crystal; symmetry; system; method; remark; result; expt.
Hf₂MoWO₁₀; Cm; -; MACE-MPA-0 (machine-learned potential); -; V/N 14.6 Å3/atom; -
GaAlN₂; P3m1; (112̄0) facet, 7.9 Å slab; GGA-PBEsol; -; CBM depth below vacuum 3.60 eV; -
Cs₃RbAs₄O₈; Pm; -; GGA-PBEsol; -; ΔH_mix relative to RbAsO₂ (Pbcm) and CsAsO₂ (Pbcm) 2.913 meV atom⁻¹; -
Ti₂InN MAX phase; -; point defect Pb(In), 1-in-8 replacement; WC; -; density of electronic states g(E) within roughly 0.4 eV on either side of the Fermi level 0.536 states/eV per atom; -
Li₂PtSb; F4̄3m; (110) facet, 9.0 Å slab; GGA-PBEsol; doubtful: it includes the strain energy of another functional's geometry; surface formation energy 0.83 J m⁻²; -
Cd₂SSe; R3m; neutral point defect S(Se) (site 2 of 2), 32-atom supercell, referenced to the pure elements; SCAN; doubtful: it includes the strain energy of another functional's geometry; E_f -0.15 eV; -
CaCl₂ (calcium dichloride); Fm3̄m; (110) facet, 9.4 Å slab; r²SCAN; -; computed Eg 5.21 eV; bulk CaCl2 (Pnnm): band gap 10.5 eV (single crystal, XPS and quantum yield)
Ga3Al2InN6; P31m; -; PBE+D3(BJ); -; ΔH_mix relative to GaAlN₂ (P3m1) and GaInN₂ (P3m1) -23.22 meV atom⁻¹; -
Ga₄AlP₅; R3m; -; GGA-PBEsol; -; lowest optical-branch frequency at the BZ center (negative for an imaginary mode) 58.12 cm⁻¹; -
GaAl4As5; Imm2; -; HSE06@PBE; -; computed min. direct gap 2.140 eV; -
InScO3; P3m1; (11-20) surface, 6.7 Å film; HSE; -; CBM depth below vacuum 2.83 eV; -
ScSbSe₂Te; R3m; 2D form, 2 monolayers; r²SCAN; doubtful; work function φ 6.33 eV; -
Li₆ZnGa₂; C2/m; -; PET-OMat-S (machine-learned potential); -; "isotropic shear modulus μ (Hill approximation) 9.24 GPa; Young's modulus (Voigt–Reuss–Hill average) 24.81 GPa; frequency of the highest optical mode at Γ in the computed cell 355.5 cm⁻¹; ν_VRH 0.342; longitudinal acoustic velocity (polycrystalline average) 3.869 km/s; polycrystalline transverse sound velocity 1.895 km/s"; -
CdO (cadmium monoxide); Fm3̄m; -; PET-OMAD-S (machine-learned potential); -; V/N 13.0 Å3/atom; volume 12.95 Å³/atom (diffraction)
RhCuF8; Imm2; -; r²SCAN+rVV10; doubtful: it includes the strain energy of another functional's geometry; E_f -1.50 eV per atom; -
Sn₂SiGeSe₈; -; 2D form; PBEsol+D3(BJ); -; CBM depth below vacuum 5.51 eV; -
Zn₆SSe₅; Cm; (010) facet, 18.1 Å slab; GLLB-SC; -; computed Eg 2.74 eV; -
B2 CoFe; Pm-3m; (110) surface, 7.9 Å film; vdW-DF; -; net magnetization 2.27 μB per atom; -
tetragonal strontium molybdate(VI); -; -; GGA-PBE; -; "unit-cell parameter a 5.464 Å; lattice constant c 12.19 Å; density 4.519 g/cc; mean nearest-neighbour (NN) spacing 1.924 Å; minimum interatomic distance 1.785 Å"; a = 5.38, c = 11.97 Å (scheelite type), density 4.701 g/cm³ (tetragonal, 298 K)
rhombohedral Sb2Se3; R-3m; sheet, 1 layer; r²SCAN+D3(BJ); -; computed Eg 0.79 eV; bulk Sb2Se3 (Pnma): band gap 1.15 eV
Sc₃Al₂N₅; C2/m; (100) facet, 13.2 Å slab; GGA-PBEsol; -; surface formation energy 3.10 J m⁻²; -
Nb₃Ga₂; P4/mbm; -; GGA-PBEsol; -; "unit-cell parameter a 6.875 Å; lattice constant c 3.477 Å"; a = 6.922, c = 3.5 Å (diffraction)
KLaC₂O₆; Pmn2₁; (100) facet, 10.2 Å slab; PBE+D3(BJ); -; CBM depth below vacuum 2.27 eV; -
SiO₂ (silicon(IV) oxide); Pna2₁; (010) facet, 14.1 Å slab; GGA-PBEsol; -; computed min. direct gap 3.847 eV; bulk SiO2 (P42/mnm): optical gap 8.75 eV (single crystal, 290 K, optical absorption threshold)